DFT results

Formula, Symmetry, Case, Method, Remark, Result, observed
eta-TiNi3, P63/mmc, -, PBE, -, energy of formation -0.48 eV per atom, "formation enthalpy -169 kJ/mol, or -0.437 eV per atom (by direct synthesis calorimetry)"
trigonal Hf3SnSe8, "P-3m1, trigonal", "isolated sheet, 1 monolayer", r2SCAN+rVV10, -, density of states within about 0.2 eV of the Fermi level 0.076 states/eV per atom, -
CoSb3 skutterudite, -, "Ru at the Co position, 12.5% Ru doping", vdW-DF2, -, calculated gap between filled and empty levels 0.000 eV, -
tetragonal WV2MoO10, "P-4, tetragonal", -, PBEsol, -, volume 13.7 Å³ per atom, -
hexagonal WO3, P6/mmm, -, HSE06@PBE, -, calculated band gap 2.20 eV, "WO3 (P6/mmm): band gap 2.81 eV (nanostructure, UV-vis diffuse reflectance)"
tetragonal YOCl, "P4/nmm, tetragonal", -, LDA, -, energy of formation -3.48 eV per atom, "formation enthalpy -1005 kJ/mol (powder, 298 K, solution calorimetry in 4 N HCl)"
orthorhombic In4GaAs5, "Imm2, orthorhombic", "(100) slab, film thickness 8.6 Å", HSE06, -, calculated band gap 1.42 eV, "In0.8Ga0.2As (alloy, zinc blende, F-43m): band gap 0.55 eV (film, 77 K, photoluminescence)"
altaite (PbTe), -, "(001) slab, film thickness 16.4 Å", PBEsol, -, ionization potential 4.29 eV, PbTe (Fm-3m): ionisation energy 5 eV (photoemission threshold)
α-GeSe, "Pnma, orthorhombic", -, rev-vdW-DF2, -, lattice constant a 10.97 Å; lattice constant b 3.884 Å; lattice constant c 4.390 Å; density 5.381 g/cm³; mean distance to the nearest neighbour 2.589 Å; mean spacing of the layers 5.488 Å, "a = 10.833, b = 3.836, c = 4.395 Å (orthorhombic alpha-GeSe, single crystal, 250.7 K, Pnma setting, single-crystal XRD, on the paper's own axes), density 5.6 g/cm³"
rutile ZnF2, -, "neutral F self-interstitial, supercell of 24 atoms, under fluorine-rich conditions", PBE, -, defect formation energy 1.30 eV, -
cubic Mn3Ga, "Fm-3m, cubic", "Ti at the Mn position (next to 8 Mn), 1-in-24 replacement", PBE, not the ground state; doubtful, density of states within about 0.4 eV of the Fermi level 1.148 states/eV per atom; spin polarisation near the Fermi level -4.82 %; net spin moment of the cell 30.73 μB; largest spin moment on one atom 1.442 μB, -
orthorhombic PtSi, Pnma, "Sn substituting for Si, 1 in 16", r2SCAN, -, lattice constant a 5.671 Å; lattice constant b 3.629 Å; lattice constant c 5.979 Å; mean distance from the doped site to its 8 nearest neighbours 2.751 Å; change in volume per atom 2.042 %, -